{"formula": "Cs2UO2Cl4", "sg": "C2/m", "case": "+2.25% biaxial strain in the (001) plane, other dimensions held", "xc": "r²SCAN", "remark": "without LO-TO splitting", "highest Γ-point phonon frequency [1/cm]": 911, "experiment": "unstrained Cs2UO2Cl4 (C2/m): highest zone-centre phonon 922 cm⁻¹ (infrared spectroscopy)"}
{"formula": "As6In7P", "sg": "R3m", "xc": "GFN1-xTB (tight binding)", "remark": "without LO-TO splitting", "highest Γ-point phonon frequency [1/cm]": 338}
{"formula": "AlAs5BGa3", "sg": "R3m", "xc": "GFN1-xTB (tight binding)", "remark": "without LO-TO splitting", "highest Γ-point phonon frequency [1/cm]": 601}
{"formula": "Al10Cu2NbTaTi2", "sg": "I4/mmm", "xc": "GGA-PBEsol", "remark": "without LO-TO splitting", "highest Γ-point phonon frequency [1/cm]": 384}